Calculated properties

Formula & Symmetry & Case & Method & Remark & Result & expt. \\
\hline
SnSi2C3 & Cm & biaxially strained by +1.5% in the (001) plane, cell otherwise fixed & GGA-PBE & - & electron effective mass m* 0.32 mₑ & - \\
wurtzite CdO & P63mc & - & r²SCAN & - & cell volume per atom 16.5 Å^3/atom & CdO (Fm-3m): volume 12.95 Å³/atom (diffraction) \\
Cu3Ag3Sn2 & Pmm2 & - & MACE-MPA-0 (machine-learned potential) & - & modulus of rigidity (Hill average) 22.31 GPa; Young's modulus (Voigt–Reuss–Hill average) 61.20 GPa; νH 0.371; longitudinal wave velocity of the polycrystalline aggregate 3.454 km/s; vt (polycrystal) 1.562 km/s; Debye temperature from elastic constants 203.7 K & - \\
FeCo2Ga2 & Pmma & - & GGA-PBE & - & calculated k-mesh bandgap (can be wider than the actual bandgap, values under 0.1 eV given as 0) 0.00 eV & - \\
TaPbSe2 & P-6m2 & pressure: 1 GPa & GGA-PBE & - & cell volume per atom 24.6 Å^3/atom & TaPbSe2 (P-6m2) at ambient pressure: volume 23.96 Å³/atom (diffraction) \\
ZrHfMo2Si4 & Pmm2 & - & GGA-PBE & - & near-Fermi-level density of states (DOS, window half-width ≈ 0.2 eV) 0.593 states/eV per atom & - \\
PtZnGa2 & P-3m1 & - & r²SCAN & - & near-Fermi-level density of states (DOS, window half-width ≈ 0.2 eV) 0.413 states/eV per atom; Fermi-surface average of vF 9.081 10⁵ m/s & - \\
Ag5InAsO6 & P312 & under biaxial strain of +1% in the (0001) plane & SevenNet-0 (machine-learned potential) & - & cell volume per atom 14.1 Å^3/atom & - \\
zinc-blende GaAs & F-43m & -2% biaxial strain in the (001) plane & DFT-LDA & - & hole effective mass (harmonic mean over directions) 0.085 mₑ; E_strain 7.358 meV atom⁻¹; average in-plane stress (tensile positive) -2.646 GPa & unstrained GaAs (zincblende, F-43m): hole mass 0.47 m_e (300 K) \\
Ga2NP & Pm & under biaxial strain of -2% in the (100) plane & MACE-MPA-0+D3(BJ) (machine-learned potential) & - & cell volume per atom 15.0 Å^3/atom & - \\
Cs2V2Bi2O7 & Imm2 & - & r²SCAN & - & net spin moment 0.31 μB/atom & - \\
BeSiN2 & P-6m2 & - & PET-OMat-S (machine-learned potential) & - & formation energy from the elements -0.17 eV/atom & - \\
BaSrNb2O6 & P4/mmm & - & GGA-PBEsol & doubtful & mean nearest-neighbour distance 2.179 Å; lattice parameter c 8.084 Å & - \\
WMoO6 & Imma & at 4.5 GPa & r²SCAN & - & calculated smallest direct gap 0.504 eV & - \\
GeSiC2 & P3m1 & - & GGA-PBE & - & formation energy from the elements 0.09 eV/atom & - \\
Mn6RuPdN2 & P4/mmm & - & r²SCAN & doubtful: it includes the strain energy of another functional's geometry & formation energy from the elements -0.29 eV/atom & - \\